PET-OMAD-S (machine-learned potential) run on InB4P5 in Cm finished: elastic Debye temperature θD = 680.2 K
PET-OMAD-S (machine-learned potential) run on Pd-Au compound PdAu in R-3m, -1% biaxial strain in the (10-10) plane finished: V/N = 15.6 Å³ per atom
DFT-PBEsol run on zinc-blende CdTe in F-43m, -0.5% biaxial strain in the (110) plane finished: calculated lowest direct bandgap = 0.639 eV [expt.: unstrained CdTe (sphalerite, F-43m): band gap = 1.5 eV (at Γ)]
DFT-PBEsol run on Co-Pd compound CoPd in P-6m2, +1.5% uniaxial strain along [0001], other dimensions held finished: electronic density of states near the Fermi level (within about 0.2 eV) = 1.046 states/eV per atom, average Fermi velocity = 3.311 10⁵ m/s, spin polarisation in the vicinity of the Fermi level = -73.97 %, largest local magnetic moment (spin contribution) = 1.935 Bohr magnetons, strain energy Es = 3.213 meV/atom, uniaxial tensile stress (negative in compression) = 5.334 GPa [expt.: unstrained CoPd (alloy, Fm-3m): ordered moment = 2 μB (for Co, neutron diffuse scattering)]
DFT-PBE run on L12 Pt3Mn finished: net magnetization = 1.07 μ_B/atom [expt.: saturation moment per atom = 1.01 μB (Cu3Au type, 0 K, ordered state)]
LAK run on Pb3Ti2SnO9 (lead titanium tin oxide) in Pm (remark: doubtful) finished: hole effective mass (harmonic mean over directions) = 0.721 mₑ
AM05 run on LiPbTiH6 (lithium lead titanium hydride) in I-4m2 finished: largest local magnetic moment (spin contribution) = 0.275 Bohr magnetons
DFT (r2SCAN) run on B2AsSb in P-4m2, +1% biaxial strain in the (001) plane finished: lowest zone-centre optic mode frequency (negative when imaginary) = 161.2 cm⁻¹
DFT (r2SCAN) run on WMoN2 in Cc, -1% biaxial strain in the (001) plane finished: V/N = 10.1 Å³ per atom
DFT-PBEsol run on Ti-W compound TiW2 in Fmmm finished: lowest zone-centre optic mode frequency (negative when imaginary) = 119.9 cm⁻¹
DFT (r2SCAN) run on ScY2AlO6 (scandium yttrium aluminum oxide) in R3 finished: V/N = 12.1 Å³ per atom
SevenNet-l3i5 (machine-learned potential) run on Au4Co5Sn3 in P3m1 finished: V/N = 16.5 Å³ per atom
DFT (r2SCAN) run on PbTiSrBaO6 in Pmm2 finished: CBM effective mass = 0.51 mₑ
DFT-PBEsol run on Cr3GaO (chromium gallium oxide) in Pm-3m, on the lattice of Cr3GaN finished: mean distance to the closest neighbouring atom = 2.045 Å, average O-site bond length (6 nearest neighbors) = 1.889 Å
DFT (r2SCAN) run on AlInN2 (aluminum indium nitride) in Cm, -0.75% biaxial strain in the (001) plane finished: cell length a = 12.03 Å, b-axis lattice constant = 3.278 Å, cell length c = 5.799 Å, mass per unit volume = 5.553 g cm⁻³, mean distance to the closest neighbouring atom = 1.953 Å, minimum first-shell coordination distance d_min of In = 2.096 Å
DFT-PBEsol run on AlTlNP in R3m finished: formation energy per atom = -0.19 eV atom⁻¹